Computed values

HSE predicts that BaFe2O8P2 (P1) has a calculated minimum direct band gap of 3.66 eV. As measured, BaFe2O8P2 (R-3) has an optical gap of 1.5 eV (optical spectroscopy).

HSE gives CH6ClNO (Pbcm) a calculated minimum direct band gap of 6.91 eV and a calculated Eg (with SOC) of 6.90 eV.

r²SCAN predicts that Ba2Pd2Si (Fdd2) has a N_5d(EF) of Ba in states/(eV·Ba atom) of 0.14, a N_4d(EF) of Pd in states/(eV·Pd atom) of 0.030 and a N_3p(EF) of Si in states/(eV·Si atom) of 0.070.

r2SCAN+rVV10 predicts that Se4Yb2Zn (Fd-3m) has a shortest Zn–Se distance of 2.46 Å and a shortest Yb–Se distance of 2.81 Å.

r²SCAN gives CaCuSi (P-6m2) an absorption cross section per unit volume of a small sphere in water from 400 to 700 nm of 36 μm²/μm³ and an absorption cross section per unit volume of a small sphere in water from 700 to 1350 nm of 7.9 μm²/μm³.

HSE gives C6H6S5 (P21/c) a calculated minimum direct band gap of 2.91 eV and a calculated Eg (with SOC) of 2.83 eV.

r²SCAN predicts that SrCr2O7 (P42/nmc) has a VB1–VB2 splitting of 0.00 eV.

r²SCAN gives Ir7Nb (Fm-3m) an unscreened Drude ħω_p of 7.44 eV, a localized surface plasmon resonance quality factor −ε1/ε2 at 633 nm of 0.21, a total solar absorptance of an opaque surface of 28 %, a visible light transmission (VLT) through a 10 nm film of 9 % and an average interband contribution to Im(ε) in the 800–2500 nm range of 57.